Q: What does r2SCAN+rVV10 give for Cs2RbAcCl6 in C2/m?
A: The cell volume per atom is 38.9 A^3/atom.

Q: What does r2SCAN+SOC give for Na4PoSe in P4/mmm?
A: The energy separation of the spin-split valence bands is 0.00 meV, the linear-in-k valence-band spin-splitting parameter is 0.00 eV Å, the conduction band spin-splitting energy is 0.00 meV and the k-linear conduction-band spin-splitting coefficient is 0.00 eV Å.

Task: estimate the r2SCAN+SOC result for Zr4O5N2 in I4cm.
Answer: energy separation of the spin-split valence bands 0.00 meV and conduction band spin-splitting energy 0.00 meV

Measurements on CrCl3 (R-3) find a saturation moment per atom of 0.75 μB (rhombohedral low-temperature phase, in a saturating field, 2 K, magnetization).
Q: What does r2SCAN+U+rVV10 give for rhombohedral CrCl3 in R-3?
A: The total magnetic moment per atom is 0.75 Bohr magnetons per atom.